Calculated properties

monoclinic Sr2Zn2In2Cd3Ga (C2, #5)
functional: GGA-PBEsol
atomic volume: 24 Å3/atom

karelianite (V2O3), +2.4% uniaxial strain along [0001]
functional: r²SCAN
atomic volume: 10 Å3/atom
lab value: unstrained V2O3 (R-3c): volume = 9.91 Å³/atom (diffraction)

rhombohedral Ga6NP4As (R3, #146)
functional: MACE-MPA-0+D3(BJ) (machine-learned potential)
second-order elastic constant C44: 31.08 GPa
highest phonon frequency at q = 0 for the cell used in the calculation: 405.6 1/cm
VRH Poisson's ratio: 0.286
calculated Vickers hardness (empirical relation): 5.956 GPa
polycrystalline P-wave velocity: 5.334 km/s
aggregate shear-wave velocity V_S: 2.922 km/s

rhombohedral NaLi2O3 (R32, #155)
functional: GGA-PBEsol
conduction-band effective mass: 0.71 m₀

orthorhombic Sc9Hf2Zr (Immm, #71), -0.75% uniaxial strain along [010]
functional: r²SCAN
lattice parameter a: 4.612 Å
b: 8.972 Å
c-axis length: 13.85 Å
D_calc: 4.941 g cm⁻³
mean distance to the closest neighbouring atom: 3.210 Å
minimum distance from Hf to its nearest neighbors: 3.215 Å

MoW2 (Cmme), on the lattice of TaW2
functional: rMS-RPBEl
density of states within about 0.2 eV of the Fermi energy: 0.518 states/eV per atom

tetragonal B4P2NSb (P-4m2, #115)
functional: WC
density of states within about 0.2 eV of the Fermi energy: 0.071 states/eV per atom

B19 CdAu (Pmma), on the lattice of ZrAu
functional: vdW-DF3-opt1
computed bandgap: 0.0 eV